Experiment gives Te2I (Pnma) a volume of 35.98 Å³/atom (diffraction). When Te₂I in No. 12 is calculated with rev-vdW-DF2, the volume per atom is 36.8 Å³/atom.
When YAuTe₂ in No. 156 is calculated with DFT (r2SCAN), the formation enthalpy is -0.99 eV per atom.
When Na2WO4 in Fddd (element: Na, temperature: 600, vacancies: 2) is calculated with PET-MAD, by classical dynamics, the base-10 logarithm of the sodium tracer diffusivity D* (or its upper bound) at 600 K and 2% vacancies on the Na sublattice, by MD using a universal MLIP is -6.19 cm²/s, the base-10 logarithm of the sodium ion conductivity (or its upper limit) at 600 K with 2% vacancies on the sodium sublattice from molecular dynamics using a universal machine-learning potential is -1.23 S/cm and the Arrhenius activation energy of sodium diffusivity with 2% of sodium sites unoccupied from MD simulations using a foundation potential is 0.23 eV.
When ⅓ As + ⅓ H + ⅓ P on Si(111) at +0.7% strain is calculated with hybrid DFT (HSE06), the surface ionization potential is 5.48 eV and the electron affinity is 4.40 eV.
We ran our DFT code (PBEsol) on SiC: 4H-SiC with 1 Al and 2 C added, and 2 Si removed, in charge state −1, structure 827f77 and found that its energy relative to the initial configuration is 0.48 eV.
In the lab, MgSc2Se4 (Fd-3m) shows an optical gap of 2.3 eV (a weak edge, below a stronger one near 2.8 eV, at 295 K, from a Tauc plot of absorption, on a powder). When spinel MgSc2Se4 in Fd-3m is calculated with hybrid DFT (HSE06), the calculated minimum vertical gap between the valence and conduction bands is 2.03 eV.
We ran r²SCAN+rVV10, against HSE06's band edges on interstitial H in PbInBr3 in Cmcm and found that its donor transition level below the conduction band minimum is 1.23 eV, its acceptor level of interstitial hydrogen above the valence-band maximum is 1.38 eV and its deepest defect level measured from the nearest band edge is 1.23 eV.
When NdPtSb in No. 194 is calculated with DFT (r2SCAN), the volume per atom is 24.5 Å³/atom.
When GdB3O6 in C2/c is calculated with DFT (r2SCAN), the calculated band gap is 4.48 eV.
We ran r²SCAN+rVV10 on the (100) Au₂InGa₂Sn surface in No. 42 and found that its surface energy γ is 0.63 J m⁻².
We ran our DFT code (PBEsol) on ZrO2: monoclinic ZrO2 with 2 Cl and 1 F added, and 2 O removed, in charge state +1, structure e663b3 and found that its energy relative to the initial configuration is 0.32 eV.
When the (101) surface of LaPtGe in I41md is calculated with DFT-PBE, the surface energy γ is 1.09 J m⁻².
When GaCl₂ in No. 52 is calculated with DFT (r2SCAN), the magnetic moment is 0.00 Bohr magnetons per atom.
When the (201) Th₂Ir₂Pb surface in No. 127 is calculated with RPBE, the energy of nitrogen adsorption with the revised Perdew–Burke–Ernzerhof (RPBE) functional is -0.36 eV.
When ScSbO4 in I41md is calculated with DFT (r2SCAN), the shallow-acceptor binding energy (hydrogenic effective-mass model) is 198.85 meV, the acceptor Bohr radius is 2.6 Å, the hydrogenic donor binding energy is 28.83 meV, the hydrogenic donor radius is 16.7 Å and the total (electronic + ionic) dielectric constant ε_0 for screening of a point charge is 14.8.
When KAl₂SbO₆ in No. 12 is calculated with DFT (r2SCAN), the volume per atom is 14.3 Å³/atom.
When MoSe2, doped with 10^19 cm⁻³ Nb, grown at 1100 °C with anion share 0.65 is calculated with VASP (PBEsol with hybrid band edges), the base-10 logarithm of the hole concentration per cm³ is 18.06, the acceptor energy level is 0.147 eV, the log₁₀ of the solute saturation concentration in cm⁻³ is 20.77 and the solute supersaturation Δμ is -1.02 eV.
When Ba₂WMo₃P₄ in No. 132 is calculated with DFT-PBE, the volume per atom is 21.0 Å³/atom.
When BS (R-3m) is measured, the band gap is 3.1 eV (rhombohedral layered r-BS, powder, 300 K, UV-visible absorption spectroscopy). We ran hybrid DFT (HSE06) on rhombohedral BS and found that its calculated band gap is 3.26 eV.
When AlTeI in No. 58 is calculated with hybrid DFT (HSE06), the calculated minimum vertical gap between the valence and conduction bands is 3.06 eV.
Experimentally, SnS2 (P-3m1) has a density of 4.6 g/cm³ and a cohesive energy of 3.49 eV per atom (heats of formation). We ran r²SCAN+rVV10 on 2H-SnS2 in P-3m1 and found that its density is 4.39 g/cc and its cohesive energy of the solid is 3.73 eV per atom.
We ran VASP (PBEsol with hybrid band edges) on WS2, doped with 10^20.7 cm⁻³ Ta, grown at 1100 °C with anion share 0.55 (remark: an upper limit) and found that its common logarithm of the compensating charge per cubic centimetre is 12.
When InOCl in No. 59 is calculated with DFT (r2SCAN), the calculated band gap is 3.12 eV.
When PrMgSn in Pnma is calculated with DFT (r2SCAN), the density is 5.72 g/cc, the energy relative to the most stable decomposition products is 21 meV/atom and the N(E_F) is 0.45 per eV per atom.